Computed values

When LaYCN<sub>2</sub>O<sub>2</sub> in P3m1, trigonal is calculated with r2SCAN (remark: without LO-TO splitting), the highest zone-center phonon is 2143 cm-1. We ran HISS on Sr<sub>2</sub>Au<sub>3</sub>Si in R-3m, rhombohedral (remark: without LO-TO splitting) and found that its highest zone-center phonon is 200 cm-1. We ran PBEsol+SOC on La<sub>2</sub>MnO<sub>4</sub> in I4/mmm, tetragonal and found that its magnetic moment is 0.00 μB/atom. When ordered Ta<sub>0.5</sub>Nb<sub>0.5</sub>Co<sub>3</sub>Al<sub>2</sub> in I4/mmm, tetragonal (biaxial ε<sub>∥</sub> = -2.25%, (001) plane) is calculated with WC, the calculated band gap is 0.00 eV. We ran PBEsol on Ru<sub>3</sub>Ir<sub>2</sub>Ag in P3m1, trigonal and found that its elastic constant C33 is 504.6 GPa, its elastic constant C44 is 104.3 GPa, its Drude plasma energy (mean over directions) is 7.133 eV, its Drude plasma energy (in the basal plane) is 8.048 eV, its Drude plasma energy (along c) is 4.805 eV and its resistivity times mean free path, ρλ (mean over directions) is 5.677 10⁻¹⁶ Ω m². When Ti<sub>3</sub>Cu in Immm, orthorhombic is calculated with PET-OMat-S (machine-learned potential), the volume is 15.8 Å³/atom. Experimentally, Ti3Cu (P4/mmm) has a volume of 15.53 Å³/atom (diffraction). We ran HSE06 on BSiAsN<sub>4</sub> in R3, rhombohedral and found that its density is 3.143 g/cm³, its mean distance to the nearest neighbour is 1.523 Å, its lattice constant a is 4.689 Å, its lattice constant c is 14.14 Å and its mean distance from the As site to its 4 nearest neighbours is 1.769 Å. We ran HSE06 on Ba<sub>2</sub>CdB<sub>2</sub>O<sub>6</sub> in C2/m, monoclinic (+2% [010] uniaxial strain) and found that its calculated smallest direct gap is 5.077 eV. When Mo<sub>2</sub>Ru<sub>4</sub>IrAl in R-3m, rhombohedral is calculated with r2SCAN, the volume is 14.2 Å³/atom. We ran PBEsol on BaTa<sub>2</sub>O<sub>6</sub> in P-31m, trigonal ((11-20) biaxial strain, ε<sub>∥</sub> = +3%, ε<sub>⊥</sub> = 0) and found that its static dielectric constant is 20.7. Measurements on BaTa2O6 (phase not stated) find a static permittivity of 22 (film, sputtered). When RuPdNi<sub>2</sub>Si<sub>2</sub> in P4mm, tetragonal is calculated with WC, the formation energy is -0.58 eV/atom. We ran HSE12s on wolframite-type NiMoO<sub>4</sub> (biaxial ε<sub>∥</sub> = -1%, (010) plane) (remark: not the ground state) and found that its largest spin moment on one atom is 1.798 μB, its energy relative to the unstrained cell is 1.993 meV/atom and its mean in-plane stress, positive in tension is -3.086 GPa. Measurements on unstrained NiMoO4 (C2/m) find an ordered moment of 1.62 μB (for Ni, 1.5 K, neutron powder diffraction). We ran HSE06 on BeMg<sub>4</sub>SSe<sub>4</sub> in R3m, rhombohedral and found that its elastic Debye temperature is 290.1 K. When Zr5Cd in P4/mmm is calculated with LDA (remark: doubtful: it includes the strain energy of another functional's geometry), the formation energy is -0.03 eV/atom. When CdV<sub>2</sub>O<sub>4</sub> in Fd-3m, cubic is calculated with WC (remark: not the ground state), the magnetic moment is 0.57 μB/atom. We ran HSE06 on delafossite AgAlO<sub>2</sub> in R-3m, rhombohedral (uniaxial strain ∥ [1-100]: -2.25%, transverse dimensions constant) and found that its calculated band gap is 2.76 eV. When unstrained AgAlO2 (3-layer polytype, R-3m) is measured, the band gap is 3.2 eV (powder, diffuse reflectance). We ran Tersoff (force field) on ordered Ge<sub>0.2</sub>Si<sub>0.8</sub> in I-4m2, tetragonal (at 1 GPa) and found that its volume is 20.3 Å³/atom. We ran r2SCAN on MgHgS2 in R-3m (+1% biaxial strain in the (0001) plane, other dimensions held) and found that its energy relative to the unstrained cell is 1.265 meV/atom and its mean in-plane stress, positive in tension is 0.820 GPa. When ordered Au<sub>2</sub>AgZn<sub>0.5</sub>Cd<sub>0.5</sub> in I4/mmm, tetragonal (uniaxial strain ∥ [110]: +3%, transverse dimensions constant) is calculated with r2SCAN, the mean distance to the nearest neighbour is 2.877 Å, the shortest distance from Zn to its first shell of neighbours is 2.856 Å and the longest distance from Zn to its first shell of neighbours is 3.058 Å. When CdSnF<sub>6</sub> in P312, trigonal (lattice parameters set to MgSnF<sub>6</sub> values) is calculated with GW (G0W0@PBEsol), the calculated smallest direct gap is 7.604 eV. When Ru<sub>2</sub>Al<sub>3</sub> in I4/mmm, tetragonal is calculated with r²SCAN+D3(BJ), the calculated band gap is 0.00 eV. When MoRh<sub>2</sub>Zn in P4/mmm, tetragonal is calculated with HSE06, the lowest optical phonon at the zone centre (negative if imaginary) is 138.0 cm⁻¹. When ZrWIr<sub>6</sub> in P-6m2, hexagonal is calculated with r²SCAN+D3(BJ), the formation energy is -0.59 eV/atom. We ran r2SCAN on Zr<sub>2</sub>N<sub>2</sub>Te in P6<sub>3</sub>/mmc, hexagonal (biaxial ε<sub>∥</sub> = -1%, (0001) plane) and found that its volume is 16.5 Å³/atom.